First-principles data

Calculations on PbSi5Ge6 [P3m1] (at 1 GPa) with MACE-MPA-0 (machine-learned potential) yield a volume of 23.0 Å³/atom. Calculations on SrSc₂InGe [I4mm, No. 107] with DFT-PBEsol yield a volume of 25.8 Å³/atom. With CAM-B3LYP, we obtain for Mg6TiO8 [Fm-3m] a volume of 9.9 Å³/atom. With DFT-r2SCAN, we obtain for MgAg₅ [P6̄2m, No. 189] a volume of 17.4 Å³/atom. Calculations on silver gallium ditelluride [Ima2, No. 46] with DFT-PBEsol yield a volume of 30.2 Å³/atom. Experiment gives AgGaTe2 (I-42d) a volume of 29.51 Å³/atom (diffraction). With DFT-PBEsol, we obtain for Sr₃GeO₅ [P4̄3m, No. 215] a volume of 16.4 Å³/atom. With DFT-HSE06, we obtain for CsRbMnF₅ [Pmmm, No. 47] a volume of 20.9 Å³/atom. Calculations on Hg2Be4S3Se3 [P3m1] with MACE-MPA-0+D3(BJ) (machine-learned potential) yield a volume of 19.0 Å³/atom. With DFT-PBEsol, we obtain for ZrCo6P4 [P-6m2] (-1.2% biaxial strain in the (10-10) plane) a volume of 11.0 Å³/atom. Calculations on Ga₄Al₃N₃As₄ [Imm2, No. 44] (ε_biax = +3% in the (010) plane) with DFT-r2SCAN yield a volume of 17.7 Å³/atom. Calculations on LiZn5Ga4 [R-3m] with DFT-r2SCAN yield a volume of 16.0 Å³/atom. With r²SCAN+rVV10, we obtain for C₂H₆S₂ [P2₁2₁2₁, No. 19] a volume of 11.1 Å³/atom. With DFT-r2SCAN, we obtain for TiTe₅ [Cmmm, No. 65] a volume of 30.0 Å³/atom. With DFT-r2SCAN, we obtain for BaPdO3 [P63mc] a volume of 15.1 Å³/atom. Calculations on Ba3Sr3Ir3Al2Ga [Cm] with DFT-HSE06 yield a volume of 35.1 Å³/atom. Calculations on Ca₃Ni₇SiGe [R3m, No. 160] with PET-OMat-S (machine-learned potential) yield a volume of 15.1 Å³/atom. Calculations on Ag₂Cu₇ [Immm, No. 71] with DFT-r2SCAN yield a volume of 12.8 Å³/atom. With PET-OMAD-S+D3(BJ) (machine-learned potential), we obtain for C₁₈H₁₂Br₄ [P1̄, No. 2] a volume of 11.9 Å³/atom. Calculations on Zr₄N₄BrClI₂ [C2, No. 5] with PET-OMat-S+D3(BJ) (machine-learned potential) yield a volume of 22.7 Å³/atom. With SOGGA, we obtain for Pd₆AuCu [P4/mmm, No. 123] a volume of 14.3 Å³/atom. With DFT-PBEsol, we obtain for In₈Al [I4/mmm, No. 139] a volume of 24.6 Å³/atom. With DFT-PBEsol, we obtain for LaCe₂In₂ [Imm2, No. 44] (+1.6% [100] uniaxial strain) a volume of 28.6 Å³/atom. With r²SCAN+rVV10, we obtain for Ba₂Ti₂SnO₈ [C2/m, No. 12] a volume of 15.0 Å³/atom. With mBEEF, we obtain for BeCdZnSe3 [Imm2] (-1.2% uniaxial strain along [010]) a volume of 22.6 Å³/atom. With PET-OMat-S (machine-learned potential), we obtain for Rb₄ZrTiP₄ [I222, No. 23] a volume of 34.2 Å³/atom. With EAM (force field), we obtain for Ta₃Ni₄ [I4/mmm, No. 139] (ε_biax = -0.8% in the (110) plane) (remark: doubtful: it relaxed to a cell whose proportions differ from the given one's by over 8%) a volume of 13.4 Å³/atom. Calculations on Y₂InGaAl₃Sb₇ [Cm, No. 8] with DFT-PBEsol yield a volume of 29.2 Å³/atom. Calculations on Bi₂Sb₂Te₃S₃ [Pm, No. 6] with PET-MAD-S 1.6+D3(BJ) (machine-learned potential) yield a volume of 29.6 Å³/atom. Calculations on MgZnGa₂Al₂O₈ [Imm2, No. 44] with DFT-r2SCAN yield a volume of 9.9 Å³/atom. With DFT-PBEsol, we obtain for Y₃Ta₂N₅O₂ [I4/mmm, No. 139] (at 10 GPa) a volume of 12.6 Å³/atom. Calculations on L12 titanium trialuminide [Pm3̄m, No. 221] with DFT (LDA) yield a volume of 14.9 Å³/atom. Calculations on elemental chlorine [I4/m, No. 87] with rev-vdW-DF2 yield a volume of 29.8 Å³/atom. When Cl (Cmce) is measured, the volume is 29.05 Å³/atom (diffraction).